{"compound": "orthorhombic Zr2SrPbO6", "space_group": "Cmmm, orthorhombic", "system": "on the lattice of BaSrZr2O6", "method": "DFT (r2SCAN)", "mean nearest-neighbour distance [Å]": 2.223, "⟨d_NN⟩ (Pb site, 12-fold coordination) [Å]": 2.965}
{"compound": "cubic Al3Au", "space_group": "Fm-3m, cubic", "method": "DFT (PBE)", "average Fermi velocity [10⁵ m/s]": 9.991}
{"compound": "monoclinic FeCrB8", "space_group": "P2/m, monoclinic", "system": "+1.2% biaxial strain in the (001) plane", "method": "DFT (PBEsol)", "d_max from B to its first coordination shell [Å]": 2.258, "ε_zz (z normal to the (001) plane) [%]": -0.271}
{"compound": "tetragonal B2PN", "space_group": "P-4m2, tetragonal", "system": "-1.6% biaxial strain in the (001) plane", "method": "DFT (PBEsol)", "calculated E_gap [eV]": 0.28}
{"compound": "monoclinic ZrGeO4", "space_group": "P2_1/m, monoclinic", "method": "DFT (PBEsol)", "atomic volume [Å^3/atom]": 11.4, "measured": "ZrGeO4 (I41/a): volume = 10.41 Å³/atom (diffraction)"}
{"compound": "rhombohedral NbTi7C4", "space_group": "R3m, rhombohedral", "method": "rev-vdW-DF2", "density of states within about 0.4 eV of the Fermi energy [states/eV per atom]": 0.572}
{"compound": "tetragonal Fe2BaPAs", "space_group": "I4mm, tetragonal", "system": "+1.5% biaxial strain in the (110) plane", "method": "SCAN", "atomic volume [Å^3/atom]": 18.8}
{"compound": "trigonal Al3Ga2InN6", "space_group": "P31m, trigonal", "method": "DFT (r2SCAN)", "atomic volume [Å^3/atom]": 11.5}
{"compound": "Co2NiAl", "space_group": "I4/mmm", "method": "rSCAN", "density of states within about 0.2 eV of the Fermi energy [states/eV per atom]": 0.927, "average Fermi velocity [10⁵ m/s]": 2.688, "spin polarisation of the electronic states near the Fermi level [%]": -67.49, "highest spin moment of any atom [μ_B]": 1.669}
{"compound": "rhombohedral MnS", "space_group": "R-3m, rhombohedral", "method": "revPBE+U", "calculated E_gap [eV]": 2.33}
{"compound": "orthorhombic Ni2Pt", "space_group": "Immm, orthorhombic", "method": "DFT (PBE)", "magnetic moment per atom [μB per atom]": 0.59}
{"compound": "LaAgO2", "space_group": "R-3m", "system": "-2% uniaxial strain along [0001]", "method": "PET-OMAD-S (machine-learned potential)", "atomic volume [Å^3/atom]": 18.8}
{"compound": "orthorhombic Zn3AsBi", "space_group": "Cmme, orthorhombic", "method": "DFT (PBE)", "density of states within about 0.2 eV of the Fermi energy [states/eV per atom]": 0.251}
{"compound": "wurtzite ZnS", "method": "PBE+D3(BJ)", "calculated E_gap [eV]": 2.45, "measured": "band gap = 3.91 eV (2H, 2 K, gap at Gamma)"}
{"compound": "orthorhombic VWTa3C5", "space_group": "Imm2, orthorhombic", "system": "-1% biaxial strain in the (001) plane", "method": "MACE-MPA-0 (machine-learned potential)", "energy difference ΔE with respect to the unstrained lattice [meV atom⁻¹]": 4.301, "avg. in-plane stress (+ = tension) [GPa]": -6.541}
{"compound": "rhombohedral ordered Ge0.75Si0.25", "space_group": "R3m, rhombohedral", "method": "B3LYP", "calculated minimum direct energy gap [eV]": 1.427}
{"compound": "rhombohedral NaAsNBr", "space_group": "R3m, rhombohedral", "method": "DFT (PBEsol)", "CBM effective mass [m₀]": 0.52}
{"compound": "rhombohedral Ga3ScO6", "space_group": "R3, rhombohedral", "method": "SevenNet-l3i5 (machine-learned potential)", "shear modulus (VRH average) [GPa]": 73.39, "Young's modulus E in the Hill approximation [GPa]": 194.2, "c11 [GPa]": 315.1, "c12 [GPa]": 156.7, "c13 [GPa]": 110.3, "c33 [GPa]": 272.4}
{"compound": "LaScO3", "space_group": "R-3c", "method": "DFT (PBEsol)", "lowest zone-center optical phonon frequency (negative if imaginary) [cm^-1]": -65.03, "average ε_∞": 5.122, "zero-frequency electronic refractive index (directional average)": 2.263, "birefringence Δn (n_e − n_o)": -0.108, "measured": "LaScO3 (Pnma): refractive index = 2.11 (film, ellipsometry at 400 nm)"}
{"compound": "In4SbP3", "space_group": "P-43m", "method": "DFT-LDA", "bulk modulus B [GPa]": 63}
{"compound": "rhombohedral NbLi2SbO6", "space_group": "R3, rhombohedral", "method": "PBE0@PBE", "calculated E_gap [eV]": 5.42}
{"compound": "tetragonal AlIn2P2As", "space_group": "I-4m2, tetragonal", "method": "DFT (PBEsol)", "c13 [GPa]": 53.95, "c33 [GPa]": 95.52, "c44 [GPa]": 43.43}
{"compound": "hexagonal ReSrH9", "space_group": "P6_3/mmc, hexagonal", "method": "DFT (PBE)", "calculated minimum direct energy gap [eV]": 3.688}
{"compound": "GaAl6N7", "space_group": "R3m", "system": "+3% biaxial strain in the (0001) plane", "method": "r2SCAN+D3(BJ)", "calculated minimum direct energy gap [eV]": 3.569}